Compound, Space group, Case, measured, Theory, Remark, Result
Y3CuSe6, "P-1, #2", +2% uniaxial strain along [001], -, r2SCAN meta-GGA, -, lattice constant a 4.258 Å; lattice constant b 6.919 Å; lattice constant c 8.937 Å; density 5.241 g/cm³; mean distance to the nearest neighbour 2.623 Å; shortest distance from Y to its first shell of neighbours 2.835 Å
NaLiZnS2, "Cm, #8", on the lattice of NaLiMnS2, "unstrained NaLiZnS2 (alloy, P-3m1): band gap 3.41 eV (UV-Vis transmission)", evGW@r2SCAN, -, calculated band gap 4.07 eV
Bi2CuAgO4, P-6m2, -, -, r2SCAN meta-GGA, -, bulk modulus 104 GPa
Nb2ReS6, "Cm, #8", -, -, r2SCAN+D3(BJ), -, density of states within about 0.2 eV of the Fermi level 0.389 states/eV per atom; shear modulus (Hill average) 37.39 GPa; Young's modulus (Hill average) 92.12 GPa; Poisson's ratio (Hill average) 0.232
He, "Im-3m, #229", at 1.5 GPa, -, PBEsol+D3(BJ), -, volume 10.9 Å³/atom
CuRhSnSe4, Imma, -, -, PBEsol+DMFT, -, largest lasting moment of a d shell in the paramagnet 0.000 μB; largest instantaneous moment of a d shell 1.183 μB
TiTaMn4, "F-43m, #216", -, -, LAK, doubtful: it includes the strain energy of another functional's geometry, formation energy 0.19 eV/atom
Hg3Al2Se6, "R3, #146", -, -, HSE06 hybrid DFT, -, calculated band gap 1.48 eV
A15 Nb3Pt, Pm-3n, -, "a = 5.153 Å, density 11.5 g/cm³", r2SCAN meta-GGA, -, lattice constant a 5.171 Å; density 11.38 g/cm³; mean distance to the nearest neighbour 2.662 Å; shortest distance from Pt to its first shell of neighbours 2.891 Å; longest distance from Pt to its first shell of neighbours 2.891 Å
Ga2S2Te, "I4_1md, #109", -0.5% uniaxial strain along [100], -, GGA-PBEsol, -, volume 25.0 Å³/atom
BiCo2F9, P321, -, -, r2SCAN meta-GGA, doubtful, density of states within about 0.4 eV of the Fermi level 0.521 states/eV per atom
KTlInTiCl6, R3, -, -, r2SCAN meta-GGA, -, magnetic moment 0.10 μB/atom
Ba2CaTaSe6, "C2/m, #12", -, -, HSE06 hybrid DFT, -, density of states within about 0.2 eV of the Fermi level 0.239 states/eV per atom
ScWMo4, "C2/m, #12", +2% uniaxial strain along [001], -, WC, -, calculated band gap 0.00 eV
NbSnTeS2Se, "Cm, #8", -, -, r2SCAN+rVV10, -, volume 26.0 Å³/atom
K2ScInO4, "P-6m2, #187", -, -, HSE06 hybrid DFT, -, lattice constant a 3.264 Å; lattice constant c 24.54 Å; density 4.430 g/cm³; mean distance to the nearest neighbour 2.318 Å; shortest distance from K to its first shell of neighbours 2.704 Å; longest distance from K to its first shell of neighbours 2.731 Å